First-principles data

Q: What does LDA give for InGa4AlN6 (space group P3m1)?
A: The computed energy band gap is 0.79 eV.

Q: What does GGA-PBE give for Co3NiAl4 (space group Im-3m)?
A: The heat of formation is -0.60 eV atom⁻¹.

Task: estimate the SevenNet-0 (machine-learned potential) result for ordered Si0.625Ge0.375 (space group P-43m) (under uniaxial strain of -2.25% in the [110] direction, other dimensions fixed).
Answer: lowest q = 0 optical phonon frequency ν_opt (minus sign if imaginary) 118.2 cm^-1

Q: What does LDA give for Sn2Sb2Se5 (space group Cm) (-3% uniaxial strain along [100], other dimensions held)?
A: The E_strained − E_unstrained is 6.534 meV per atom and the uniaxial stress (+ tensile, − compressive) is -2.717 GPa.

Q: What does PET-OMAD-S+D3(BJ) (machine-learned potential) give for LaSc2In2N5 (space group R3m) (remark: without LO-TO splitting)?
A: The highest-frequency Γ mode without LO–TO splitting is 580 cm^-1.

Q: What does HSE06 give for MgCoF4 (space group Cmmm)?
A: The maximum atom-resolved spin moment is 2.782 μ_B.

Q: What does GGA-PBEsol give for Sr2HfRuO6 (space group C2/m)?
A: The net spin moment is 0.20 μB/atom.

Task: estimate the LDA result for Co2Ni2SnSi7 (space group Fmm2).
Answer: DOS near EF (about ±0.4 eV) 0.234 states/eV per atom

Task: estimate the PBEsol+U result for ordered MgS0.5Se0.5 (space group R3m).
Answer: orientationally averaged effective hole mass (harmonic average) 0.631 m0

Q: What does GGA-PBE give for YSc2GaN4 (space group Cm) (8 GPa)?
A: The computed minimum direct energy gap is 1.357 eV.

Task: estimate the GFN1-xTB (tight binding) result for Mo2S3Se (space group P3m1) (+2.4% uniaxial strain along [11-20]) (remark: doubtful: it relaxed to a cell whose proportions differ from the given one's by over 8%).
Answer: computed minimum direct energy gap 0.846 eV

Task: estimate the r²SCAN result for NbC (niobium monocarbide) (space group Fm-3m) (at the lattice parameters of HfC).
Answer: DOS near EF (about ±0.2 eV) 0.408 states/eV per atom and average electron speed at the Fermi level 7.576 10⁵ m/s

Q: What does r²SCAN give for GeCP2H5I3 (space group Amm2) (remark: doubtful)?
A: The length of lattice vector c is 10.45 Å.

Q: What does LDA give for Ge2SbPTe5 (space group P3m1)?
A: The atomic volume is 26.2 Å3/atom.

Q: What does GGA-PBEsol give for C15 Laves phase BaPd2?
A: The a is 7.947 Å, the ρ is 9.269 g cm⁻³ and the average nearest-neighbour interatomic distance is 2.971 Å.
Experiment gives it a = 7.967 Å (C15).

Q: What does PBE+D3(BJ) give for WMoS3Se (space group P3m1) (-0.8% biaxial strain parallel to (0001))?
A: The atomic volume is 17.7 Å3/atom.

Task: estimate the r²SCAN result for MgFe2O4 (magnesium ferrite) (space group I41/amd).
Answer: net spin moment 0.00 μB/atom
Measurements on MgFe2O4 (spinel, Fd-3m) find a saturation moment per atom of 0.157 μB.

Task: estimate the GGA-PBE result for ZrTa2Nb3N6 (space group C2/m) (at 8 GPa).
Answer: a 13.58 Å, unit-cell edge length b 3.113 Å, length of lattice vector c 6.246 Å, ρ 10.52 g cm⁻³, average nearest-neighbour interatomic distance 2.184 Å and shortest Ta nearest-neighbour distance 2.171 Å

Q: What does GGA-PBE give for Ni2Ge (dinickel germanide) (space group P63/mmc) (at the lattice parameters of Pt2Ge) (remark: doubtful: the k-mesh, or the interpolation on it, may be too coarse)?
A: The DOS near EF (about ±0.2 eV) is 0.929 states/eV per atom.

Q: What does GGA-PBE give for WMoN2 (space group P63/mmc) (+1.6% biaxial strain in the (0001) plane)?
A: The DOS near EF (about ±0.2 eV) is 0.378 states/eV per atom, the E_strained − E_unstrained is 10.47 meV per atom and the avg. in-plane stress (+ = tension) is 10.59 GPa.

Task: estimate the LDA result for ReSTe (space group R3m).
Answer: atomic volume 19.5 Å3/atom
Measurements on ReSTe (F-43m) find a volume of 21.11 Å³/atom (296 K, diffraction).

Q: What does BLYP give for Na6S5O (space group P31m) (-1.5% biaxial strain parallel to (0001))?
A: The atomic volume is 22.9 Å3/atom.

Q: What does GGA-PBE give for MgSiO3 (magnesium metasilicate) (space group C2/m) (uniaxially strained by +2.25% along [010]) (remark: doubtful)?
A: The orientationally averaged effective hole mass (harmonic average) is 2.612 m0.

Q: What does PBE+D3 give for CsBa2PI2 (space group P-6m2) ([0001], [11-20] shear strain component = +1.12%)?
A: The me* is 0.32 m0.

Task: estimate the PBE+D3(BJ) result for chalcopyrite silver aluminium selenide (under biaxial strain of -4.5% in the (100) plane, other dimensions fixed).
Answer: computed minimum direct energy gap 1.373 eV
Experiment gives unstrained AgAlSe2 (chalcopyrite, I-42d) a band gap of 2.55 eV.

Task: estimate the r²SCAN result for Ga2Al2PAs3 (space group Cm) (uniaxially strained by -1% along [100]).
Answer: atomic volume 22.1 Å3/atom

Task: estimate the SevenNet-0 (machine-learned potential) result for La4O4SSe (space group P2/m).
Answer: atomic volume 20.4 Å3/atom

Task: estimate the GGA-PBEsol result for ordered Sn0.0625Si0.4375Ge0.5 (space group P-4m2) ([001], [100] shear strain component = +3%).
Answer: average nearest-neighbour interatomic distance 2.411 Å, shortest Si nearest-neighbour distance 2.391 Å and maximum distance from Si to its first-shell neighbors 2.435 Å

Q: What does LDA (VWN) give for C15 ZrMo2 (space group Fd-3m)?
A: The DOS near EF (about ±0.2 eV) is 0.573 states/eV per atom.

Task: estimate the PW91 result for a sheet of ordered NbSe0.5Te1.5 (uniaxial ε = +0.8% along the shortest lattice translation).
Answer: electron work function 5.14 eV

Task: estimate the GGA-PBE result for AuAg2In (space group P3m1) (-1.2% biaxial strain parallel to (11-20)).
Answer: out-of-plane strain normal to (11-20) 2.440 %

Q: What does GGA-PBEsol give for CoH3 (space group R-3c)?
A: The DOS near EF (about ±0.4 eV) is 0.304 states/eV per atom.